DFT results

At the SevenNet-l3i5 (machine-learned potential) level, hexagonal Ta<sub>4</sub>Ti<sub>3</sub> (P6/mmm) shows a V/N of 17.8 Å^3/atom.

At the DFT (PBEsol) level, tetragonal MoNi<sub>3</sub>Zn<sub>2</sub> (P4/mmm) shows a V/N of 11.9 Å^3/atom.

At the r2SCAN meta-GGA level, AgAuSn8 (C222) shows a V/N of 25.6 Å^3/atom.

According to HSE06 hybrid DFT, trigonal Co<sub>2</sub>Sn<sub>2</sub>Ge (P-3m1) has a V/N of 15.8 Å^3/atom.

At the HISS level, InTe-II (-1% uniaxial strain along [111]) shows a V/N of 29.7 Å^3/atom. In the lab, unstrained InTe (Fm-3m) shows a volume of 29.22 Å³/atom (diffraction).

At the MACE-MPA-0 (machine-learned potential) level, tetragonal Ti<sub>2</sub>TaZrN<sub>4</sub> (I4/mmm) shows a V/N of 10.7 Å^3/atom.

According to rVV10, trigonal WMo<sub>2</sub>S<sub>5</sub>Te (P3m1) has a V/N of 19.6 Å^3/atom.

At the Stillinger-Weber (force field) level, wurtzite ZnTe (P6<sub>3</sub>mc) (-1.5% uniaxial strain along [11-20]) shows a V/N of 28.2 Å^3/atom. Experimentally, unstrained ZnTe (P63mc) has a volume of 27.59 Å³/atom (diffraction).

According to GFN1-xTB (tight binding), trigonal NbTi<sub>5</sub>C<sub>6</sub> (P-3m1) has a V/N of 9.3 Å^3/atom.

According to PET-OMAD-S (machine-learned potential), Ba4SbSe2Br (I4/mmm) has a V/N of 37.7 Å^3/atom.

According to r2SCAN meta-GGA, trigonal Y<sub>3</sub>AsS<sub>2</sub> (P-3m1) has a V/N of 22.3 Å^3/atom.

At the PET-OMat-S (machine-learned potential) level, tetragonal V<sub>5</sub>Cr (P4/mmm) shows a V/N of 13.1 Å^3/atom.

According to PET-OMat-S (machine-learned potential), TaNbZnNi (P4mm) has a V/N of 15.3 Å^3/atom.

At the rMS-RPBEl level, monoclinic ordered AlTe<sub>0.5</sub>Se<sub>0.5</sub> (C2) shows a V/N of 22.6 Å^3/atom.

At the rVV10 level, triclinic Si<sub>3</sub>GeTe<sub>4</sub>I<sub>4</sub> (P1) (-2.25% biaxial strain in the (010) plane) shows a V/N of 34.8 Å^3/atom.

According to rMS-RPBEl, tetragonal Rb<sub>2</sub>NaIrCl<sub>6</sub> (I4/m) has a V/N of 29.1 Å^3/atom.

At the HSE06 hybrid DFT level, rhombohedral SnGe<sub>4</sub>Se<sub>4</sub>Te (R3m) (-1.5% biaxial strain in the (0001) plane) shows a V/N of 24.9 Å^3/atom.

According to r2SCAN meta-GGA, tetragonal NaAg<sub>4</sub>Br<sub>5</sub> (I4/mmm) (+1.6% biaxial strain in the (001) plane) has a V/N of 25.0 Å^3/atom.

According to r2SCAN+SOC, tetragonal ZrTa<sub>2</sub>Ru<sub>3</sub> (P4/mmm) has a V/N of 16.4 Å^3/atom.

According to DFT (PBEsol), cubic TiMnCoSn (F-43m) has a V/N of 13.4 Å^3/atom.

According to r2SCAN meta-GGA, Ba4As2HBr (R-3m) (+3% biaxial strain in the (0001) plane) has a V/N of 35.5 Å^3/atom.

According to r2SCAN+SOC, monoclinic TiTa<sub>2</sub>Nb<sub>2</sub> (C2/m) has a V/N of 17.8 Å^3/atom.

At the PET-OMAD-S (machine-learned potential) level, tetragonal In<sub>3</sub>TiRh<sub>4</sub> (P4/mmm) shows a V/N of 15.7 Å^3/atom.

According to DFT-LDA, monoclinic BaAg<sub>2</sub>TiF<sub>8</sub> (P2/m) (at 8 GPa) has a V/N of 12.7 Å^3/atom.

According to r2SCAN+D3(BJ), monoclinic C<sub>2</sub>H<sub>3</sub>AgClN (P2<sub>1</sub>/m) has a V/N of 13.2 Å^3/atom.

According to vdW-DF2, TaS2 (R-3m) has a V/N of 22.1 Å^3/atom. When TaS2 (Fmm2) is measured, the volume is 35.06 Å³/atom (diffraction).

According to PET-OMat-S+D3(BJ) (machine-learned potential), wurtzite AlN (P6<sub>3</sub>mc) has a V/N of 10.4 Å^3/atom. When it is measured, the volume is 10.43 Å³/atom (diffraction).

At the HSEsol+SOC level, tetragonal TiNbVBi (I4/mmm) shows a V/N of 17.4 Å^3/atom.

According to r2SCAN meta-GGA, monoclinic Sn<sub>2</sub>TaNbO<sub>7</sub> (Cm) (+2% uniaxial strain along [001]) has a V/N of 14.3 Å^3/atom.

At the r2SCAN+D3(BJ)+SOC level, tetragonal CuScCl<sub>4</sub> (I-4) shows a V/N of 25.2 Å^3/atom.

According to r2SCAN meta-GGA, MgSnP2O8 (C2/m) (-1% biaxial strain in the (100) plane) has a V/N of 11.2 Å^3/atom.

At the DFT (PBEsol) level, Cs2TaBiO6 (Fm-3m) shows a V/N of 14.9 Å^3/atom.